PBEsol+SOC predicts that rock-salt YSe (Fm-3m) (+1.6% uniaxial strain along [001]) has a D(E) averaged from about 0.2 eV below to about 0.2 eV above E$_{F}$ of 0.523 states/eV per atom and an avg. Fermi velocity v$_{F}$ of 7.969 10⁵ m/s. GGA-PBEsol predicts that AlMo$_{5}$ (Cmmm, #65) (+1.5% equibiaxial strain in (010), other strain components zero) has a D(E) averaged from about 0.2 eV below to about 0.2 eV above E$_{F}$ of 0.838 states/eV per atom, a strain energy per atom of 10.74 meV atom⁻¹ and a mean in-plane stress (negative in compression) of 7.383 GPa. GGA-PBEsol gives Pt$_{3}$Ni (P4/mmm, #123) (+0.8% axial strain in the [001] direction) a D(E) averaged from about 0.2 eV below to about 0.2 eV above E$_{F}$ of 1.484 states/eV per atom, an avg. Fermi velocity v$_{F}$ of 3.274 10⁵ m/s, a spin polarization P close to the Fermi level of -23.06 %, a max. atomic spin moment m$_{s}$ of 0.804 μB, a strain energy per atom of 0.395 meV atom⁻¹ and a σ (uniaxial, tension positive) of 1.302 GPa. LDA predicts that 1T-tantalum(IV) selenide has a V/N of 20.3 Å3/atom. When TaSe2 (P63/mmc) is measured, the volume is 21.58 Å³/atom (diffraction). HSE predicts that Ca$_{2}$MgAg$_{4}$Al$_{3}$ (P-4m2, #115) (keeping the Ca$_{2}$MgAg$_{4}$Ga$_{3}$ lattice) has a computed energy band gap of 0.00 eV. rSCAN gives Zr2GeBiTe2 (P-4m2) a D(E) averaged from about 0.2 eV below to about 0.2 eV above E$_{F}$ of 0.327 states/eV per atom. r²SCAN predicts that Cu$_{2}$TeSe$_{6}$ (P-31m, #162) (keeping the Pd$_{2}$TeSe$_{6}$ lattice) (remark: doubtful) has a D(E) averaged from about 0.2 eV below to about 0.2 eV above E$_{F}$ of 0.661 states/eV per atom. LDA predicts that C$_{2}$H$_{6}$N$_{10}$O$_{2}$ (P-1, #2) (at p = 3 GPa) (remark: doubtful) has a hole conductivity effective mass (directional harmonic mean) of 2.939 m_e.